- Hf3Zr (space group Pmm2), at 1 GPa: DFT (LDA) atomic volume 20.8 Å^3/atom
- LaScO3 (space group P21/m): MACE-MPA-0 (machine-learned potential) atomic volume 16.3 Å^3/atom; vs measured: LaScO3 (Pnma): volume 13.31 Å³/atom (diffraction)